Calculated properties

## hexagonal Ni$_{12}$Sc$_2$P$_7$ (No. 174)
r²SCAN results
integrated solar absorptance A$_{sol}$ of an optically flat surface: 46 %
plasmonic figure of merit −ε′/ε″ at 633 nm: 0.00
R at 633 nm: 48 %
T$_{vis}$ (daylight, 10 nm thick film): 31 %
reflectivity difference ΔR between polarisations at λ = 633 nm: 8 points
second-highest principal plasma energy divided by the highest: 0.45

## Sr2Cd2Zn (Immm)
r²SCAN results
crystal density: 5.20 g/cm3
formation energy with respect to competing phases: 57 meV atom⁻¹
E$_{coh}$ per atom: 1.71 eV atom⁻¹
N(E$_F$): 0.62 per eV per atom

## CaMgAsH (P3m1)
r²SCAN results
maximum piezoelectric coupling k² of a plate's thickness-extension mode: 64.7 %
largest longitudinal piezoelectric strain constant d$_{33}$*: 216.5 pC/N
maximum longitudinal piezoelectric stress coefficient: 2.26 C/m2
highest e$_{31}$,f of a substrate-clamped film: 3.08 C/m2
maximum longitudinal piezoelectric voltage coefficient: 336.2 mV m/N
highest thin-film figure of merit for energy harvesting (e31,f²/ε): 21.7 GPa

## tetragonal InAc$_2$La (No. 123)
r2SCAN+rVV10 results
remark: the magnetic order is undecided
largest local moment: 0.17 μ_B
spontaneous magnetization: 0.00 T
modulus of the electron spin polarization P(E$_F$): 0.0 %
ferromagnetic stabilization energy relative to the lowest competing magnetic order: -2 meV per magnetic atom

## orthorhombic BiMg$_2$O$_6$P (No. 63)
HSE06 results
calculated minimum direct band gap: 5.09 eV
calculated SOC-corrected band gap: 4.66 eV
crystal density: 5.17 g/cm3
formation energy with respect to competing phases: -9 meV atom⁻¹

## orthorhombic ZnCaAs$_4$ (No. 22)
r²SCAN results
crystal density: 4.39 g/cm3
formation energy with respect to competing phases: 93 meV atom⁻¹
E$_{coh}$ per atom: 2.97 eV atom⁻¹

## MnTiO3 (Pnma)
r²SCAN results
mean atomic volume: 10.2 A^3/atom
expt.: MnTiO3 (R-3): volume = 10.89 Å³/atom (diffraction)

## trigonal Rb$_3$IF$_2$ (No. 164)
r2SCAN+rVV10 results
formation energy: -2.44 eV atom⁻¹

## InAlMoO6 (P321)
r2SCAN+U results
calculated minimum direct band gap: 2.40 eV

## alpha-Ga2O3 (R-3c)
r²SCAN results
crystal density: 6.46 g/cm3
formation energy with respect to competing phases: 18 meV atom⁻¹
E$_{coh}$ per atom: 4.91 eV atom⁻¹
expt.: density = 6.44 g/cm³ (alpha); Ga2O3 (C2/m): cohesive energy = 4.94 eV per atom (heats of formation)

## Be2In2Te5 (C2)
r²SCAN results
calculated band gap E$_g$: 1.64 eV

## Zr2HI6 (Amm2)
r²SCAN results
ratio of the largest to the intermediate plasma frequency (r2SCAN): 9.2

## tetragonal BiAsO$_4$ (bismuth orthoarsenate) (No. 141)
r²SCAN results
formation energy: -1.41 eV atom⁻¹
expt.: BiAsO4 (phase not stated): formation enthalpy = -795.21 kJ/mol (298.15 K)

## CaSbS2Br (Pnma)
DD-r2SCANH with spin-orbit coupling results
calculated band gap E$_g$: 2.50 eV

## LiTcAl2 (Fm-3m)
r²SCAN results
crystal density: 4.77 g/cm3
formation energy with respect to competing phases: 116 meV atom⁻¹
E$_{coh}$ per atom: 4.03 eV atom⁻¹
N(E$_F$): 0.37 per eV per atom

## LiMg2In2 (Cmmm)
r²SCAN results
mean atomic volume: 21.5 A^3/atom